Mn(HSO₄)₂·H₂O [P2₁/c, #14] / r2SCAN+U+rVV10 / bulk modulus 29 GPa
La₆As₂P₃Te [C2/m, #12] / r2SCAN+rVV10 / bulk modulus 74 GPa
BaZrGe₂O₇ [C2, #5] / r²SCAN / bulk modulus 110 GPa
beta-Fe₂O₃ / r2SCAN+U / bulk modulus 202 GPa [lab value: Fe2O3 (corundum type, R-3c): bulk modulus 219 GPa (single crystal, 300 K, single-crystal X-ray diffraction)]
Sr₂Pd₃ZnAl₄ [P4̄m2, #115] / r²SCAN / bulk modulus 80 GPa
C₃H₄KN₃OS₃ [P1̄, #2] / r2SCAN+rVV10 / bulk modulus 18 GPa
LiYMo2O8 [P-1] / r²SCAN / bulk modulus 52 GPa
Zr₃MnAl₃Si₂ [P6̄2m, #189] / r²SCAN / bulk modulus 127 GPa